DFT results

According to r2SCAN meta-GGA, orthorhombic Mo2NiB2 has an E_form of -0.50 eV atom⁻¹.
According to r2SCAN meta-GGA, the Al2Se3 (100) surface (Cc) (remark: may be polar) has a specific surface energy of 0.48 J m-2.
At the r2SCAN meta-GGA level, BaNi2Al9 (P6/mmm) shows a calculated density of 3.87 g/cm^3, an energy above the lowest-energy combination of other phases of -10 meV atom⁻¹, a cohesive energy (E_coh) of 4.04 eV atom⁻¹ and a DOS at E_F of 0.33 per eV per atom. When it is measured, the density is 3.8 g/cm³ (single crystal, measured density).
At the r2SCAN+rVV10 level, BiSb3Te6 (R3m) shows an E_form of -0.17 eV atom⁻¹.
According to r2SCAN meta-GGA, ScPtSi (Pnma) has a calculated density of 8.96 g/cm^3, an energy above the lowest-energy combination of other phases of -57 meV atom⁻¹, a cohesive energy (E_coh) of 6.05 eV atom⁻¹ and a DOS at E_F of 0.36 per eV per atom.
According to the study of adsorption in HSE06 (starting from r2SCAN+rVV10's structures), the In3AlSb4 (100) surface (P-43m) has an O adsorption energy (HSE06) of 0.33 eV, a S adsorption energy (HSE06) of 0.02 eV and a HSE06 adsorption energy of O relative to that of S of 0.31 eV.
At the HSE06 hybrid DFT level, GaAlN2 (Pna21) shows a computed minimum direct band gap of 4.40 eV.
According to r2SCAN meta-GGA, SrZrNi2As2 (P63/mmc) has a V/N of 18.5 Å³ per atom.
According to the study of adsorption in HSE06+D4 (starting from r2SCAN's structures), the Zr5TaC6 (111) surface (C2/m) has an adsorption energy E_ads of OH calculated using HSE06 with the D4 dispersion correction of -1.525 eV.
At the rev-vdW-DF2 level, Bi4As2Se3 (P-3m1) shows a net magnetization of 0.00 μB/atom.
According to r2SCAN meta-GGA, MoPd3Pt3 (P63/m) has a calculated density of 15.77 g/cm^3, an energy above the lowest-energy combination of other phases of -9 meV atom⁻¹, a cohesive energy (E_coh) of 5.20 eV atom⁻¹ and a DOS at E_F of 0.65 per eV per atom.
According to the study of doping limits (r2SCAN, against HSE06's band edges), CuHg2GaSe4 (I-42m) has an n-type Fermi-level limit below E_C of -0.36 eV and a p-type Fermi-level pinning energy above the valence-band maximum of 0.28 eV.
According to G0W0 from r2SCAN (with r2SCAN's spin-orbit coupling added), Ge4SiS6 (Cc) has a computed lowest direct G₀W₀ quasiparticle gap including SOC of 2.54 eV and a computed E_g,dir − E_g (G0W0+SOC) of 0.12 eV.
At the r2SCAN+rVV10 level, SiSe (Pmma) shows a calculated density of 3.35 g/cm^3, an energy above the lowest-energy combination of other phases of 68 meV atom⁻¹ and a cohesive energy (E_coh) of 4.07 eV atom⁻¹.
At the a Pourbaix diagram (r2SCAN, with tabulated energies of ions and oxides) level, Nb2C (P-3m1) (pH: 7) shows a Pourbaix decomposition energy at pH 7 and 0 V of 1.60 eV atom⁻¹, a mole fraction of constituent elements other than O and H leached or evolved as gas at 0 V, pH 7 of 33 % and a V(O-containing solid products)/V(parent) at pH 7, E = 0 V of 2.0.
At the r2SCAN+D4 level, Ge4Se9 (Pca21) shows a shear modulus of elasticity of 9 GPa and a Young's modulus of 22 GPa.
According to r2SCAN meta-GGA, the Cd2Ge2As3P (10-1) surface (C2) has a specific surface energy of 0.73 J m-2.
At the r2SCAN meta-GGA level, Zr6ON5 (Cmc21) shows a net magnetization of 0.00 μB/atom.
According to r2SCAN+U, the (101) surface of Ba2ZnV2O8 (P21/c) (remark: with the H2O split) has a cation-site H2O adsorption energy of -1.54 eV and a H2O adsorption energy minus NH3 adsorption energy on a metal/metalloid cation of -0.31 eV.
According to r2SCAN meta-GGA, the Eu3HgO (211) surface (Pm-3m) has a vacuum work function of 2.51 eV.
At the r2SCAN meta-GGA level, TmV3O9 (C2/c) shows a B_0 of 30 GPa.
According to r2SCAN+rVV10, Ga4SbAs3 (P-43m) has a calculated density of 5.41 g/cm^3, an energy above the lowest-energy combination of other phases of 29 meV atom⁻¹ and a cohesive energy (E_coh) of 3.36 eV atom⁻¹.
According to r2SCAN meta-GGA, the Pr2CuGa3 (0001) surface (P6/mmm) has a specific surface energy of 1.29 J m-2.
According to r2SCAN meta-GGA, the Ca7Ir16VO48 (111) surface (P1) (remark: may be polar) has a specific surface energy of 0.97 J m-2.
At the r2SCAN meta-GGA level, LiMg3Zn (R3m) shows an E_form of -0.08 eV atom⁻¹.
At the r2SCAN+rVV10 level, Cd2ZnSe2S (Cmc21) shows a computed minimum direct band gap of 1.47 eV.
At the HSE06 hybrid DFT level, SrZrTeO6 (P312) shows a computed bandgap of 4.57 eV.
At the r2SCAN+U level, Fe3TiO6 (P1) (remark: the magnetic order is undecided) shows a maximum local magnetic moment of 3.88 μB, a magnetisation μ_0M of 0.00 T and an E(lowest non-FM order) − E(FM) of -166 meV per magnetic atom.
At the r2SCAN+rVV10 level, the BeGeAsP (110) surface (Cc) shows a specific surface energy of 1.22 J m-2.
At the r2SCAN+D4 level, GeNb2Te4 (P21/c) shows a shear modulus of elasticity of 24 GPa and a Young's modulus of 59 GPa.
According to HSE06+MBD-FI (on r2SCAN+rVV10's structures), CrGeTe3 (R-3) (scheme: MBD-FI, parts: layers) has an interlayer binding energy (HSE06+MBD-FI) of 16.43 meV Å⁻².
According to r2SCAN meta-GGA, the Mn3Fe13 (211) surface (Amm2) has a specific surface energy of 2.40 J m-2.